Computed values

DFT (r2SCAN) predicts that Ni6Au2Sn7Pb5 (Pm) has a formation energy of -0.05 eV/atom.
PBEsol+DMFT predicts that nickel substituting for aluminum in delafossite silver aluminate (R-3m) (14.3% Ni doping) has a largest lasting moment of a d shell in the paramagnet of 1.533 μB and a largest instantaneous moment of a d shell of 1.706 μB.
DFT (r2SCAN) predicts that scandium substituting for zirconium in ZrCuGa (F-43m) (1 in every 8 substituted) has a substitution energy of 0.30 eV.
DFT (PBEsol) gives the (101) surface of Fe2Pt3Ni (P4/mmm) (10.4 Å film) a magnetic moment of 1.29 μB/atom.
Experimentally, ZrO2 (phase not stated) has an electron affinity of 2.07 eV. DFT (r2SCAN) predicts that the (010) facet of zirconia (C2/m) (t_film = 16.3 Å) has an electron affinity of 2.43 eV.
vdW-DF3-opt1 gives a neutral Cu vacancy in IrCuB (Fdd2) (24-atom cell, from the pure elements) (remark: doubtful: it includes the strain energy of another functional's geometry) a formation energy of 0.87 eV.
DFT (r2SCAN) predicts that the (10-10) facet of Rb2NaRhCl6 (P-3m1) (t_film = 18.0 Å) has an electron affinity of 3.50 eV.
When MnPt3 (Pm-3m) is measured, the ordered moment is 3.6 μB (for Mn, 77 K, neutron diffraction with magnetization). rMS-RPBEl predicts that L12 MnPt3 (Pm-3m) has a density of states within about 0.4 eV of the Fermi level of 0.716 states/eV per atom, a spin polarisation near the Fermi level of 25.41 % and a largest spin moment on one atom of 3.905 μB.
PET-MAD-S 1.6+D3(BJ) (machine-learned potential) gives Al5InGa2Te2Se6 (Pm) a formation energy of -0.65 eV/atom.
DFT (r2SCAN) predicts that CoNi3Cu2 (P3m1) has a formation energy of 0.01 eV/atom.
LDA (VWN) predicts that selenium substituting for sulfur (site 1 of 4) in ZrWMo2S8 (P-6m2) (1 in every 24 substituted) (remark: doubtful: the cells may differ in a second way, such as a distortion that only some of them made, so their differences needn't come from the stated change) has a density of states within about 0.4 eV of the Fermi level of 0.122 states/eV per atom.
r2SCAN+D3(BJ)-ATM gives antimony substituting for tin (site 1 of 2) in CsRbMgSn (Amm2) (1 in every 8 substituted) (remark: doubtful) a net spin moment of the cell of 0.250 μB and a largest spin moment on one atom of 0.025 μB.